Simulation summary

- HfSn3O8 (Pmmm), N(O) center (site 3 of 4), 1 in every 16 substituted: revPBE total spin magnetic moment of the cell 1 μ_B, maximum site-projected spin moment 0.760 μ_B
- CuInS2 (P6_3/mmc), Zn(Cu) center, 1 in every 8 substituted: MACE-MPA-0+D3(BJ) (machine-learned potential) substitution energy E_sub -0.20 eV
- ZrMoTe8 (P422): PBE bulk modulus B 33 GPa
- Sc4In3N7 (R-3m), Ti(Sc) center (site 2 of 2), 25% Ti doping: WC (remark: doubtful) total spin magnetic moment of the cell 0.156 μ_B, maximum site-projected spin moment 0.086 μ_B
- Co (Fm-3m): revPBE magnetization M 1.69 μ_B/atom; vs measured: saturation moment per atom = 1.7 μB (fcc, approximate value)
- Ta4C5 (001) surface (I4/m), 8.8 Å thick film: SevenNet-0 (machine-learned potential) specific surface energy 1.88 J/m²
- YSc4N5 (110) surface (I4/m), 10.2 Å thick film: PBEsol ionisation energy 3.90 eV
- GeSi7 (R3), neutral Si vacancy (site 1 of 3), 32-atom cell: PBEsol mean density of states in a window of roughly ±0.4 eV centred on EF 0.179 states/eV per atom
- FeCoSi4 (R-3m): r²SCAN mean density of states in a window of roughly ±0.4 eV centred on EF 0.549 states/eV per atom
- AgCu3O2 (R-3m): PBE softest optical mode frequency at q = 0 (negative if unstable) 80.49 cm-1
- tetragonal BiOBr (P4/nmm), two-dimensional (2D) nanosheet, 1 ML: HSE06@PBE calculated energy band gap 3.37 eV; vs measured: bulk BiOBr (P4/nmm): band gap = 2.83 eV (powder, diffuse reflectance)
- La3AgGeS7 (P6_3), neutral V(S) center (site 3 of 3), pure-element reservoirs, 24-atom supercell: rSCAN (remark: doubtful: it includes the strain energy of another functional's geometry) energy of formation 1.98 eV
- InGaSeTe (R3m), Br substituting for Se, under -2.4% of biaxial strain in the (0001) plane (on the ordered crystal's own axes), 1 in 7: LDA calculated max. energy gap near EF 0.646 eV, calculated gap between the highest occupied and lowest unoccupied levels 0.000 eV
- Ga2AlP3 (100) surface (I-4m2), 7.7 Å thick film: r²SCAN conduction band minimum below the vacuum level 4.22 eV
- Pb3Si2C3, neutral V(Pb) center (next to 3 C) in a sheet, 32 atoms/cell: PBE geometric thickness (center to center of the outermost atoms) 12.04 Å, average outward movement of the atoms coordinating the defect site -0.048 Å, maximum atomic displacement in the host lattice 0.384 Å
- Ti2NP (R-3m), (11-20) surface, 4.8 Å film: PBE mean density of states in a window of roughly ±0.2 eV centred on EF 0.531 states/eV per atom
- Mg2Hg (100) surface (Pnma), 9.2 Å thick film: PBEsol mean density of states in a window of roughly ±0.2 eV centred on EF 0.354 states/eV per atom
- ScAlO3 (R32): SevenNet-l3i5+D3(BJ) (machine-learned potential) c44 97.23 GPa
- YBi2O4Cl (P4/mmm), Ti(Bi) center, 1 in every 8 substituted: PBE total spin magnetic moment of the cell 0.972 μ_B, maximum site-projected spin moment 0.639 μ_B
- oP10-CrB4, S(B) center (4-fold site), 12.5% S doping: PBEsol mean density of states in a window of roughly ±0.4 eV centred on EF 0.314 states/eV per atom
- EuCd2As2 (P-3m1), Ba(Eu) center, 1 in every 6 substituted: r²SCAN (remark: doubtful: it includes the strain energy of another functional's geometry) substitution energy E_sub 0.06 eV
- Zr2Au (100) surface (I4/mmm), 6.6 Å thick film: PBE specific surface energy 1.63 J/m²
- TaP (I4_1md): PBE GH 125.1 GPa, Hill Young's modulus EH 312.0 GPa, c11 369.6 GPa, c12 152.1 GPa, c13 127.4 GPa, c33 306.9 GPa
- monoclinic ZrO2 (010) surface (P2_1/c), 10.5 Å thick film: rev-vdW-DF2 (remark: doubtful: it includes the strain energy of another functional's geometry) specific surface energy 2.55 J/m²; vs measured: ZrO2 (monoclinic, P21/c): mean surface energy = 1.9 J/m² (surface enthalpy, derived from experimental data)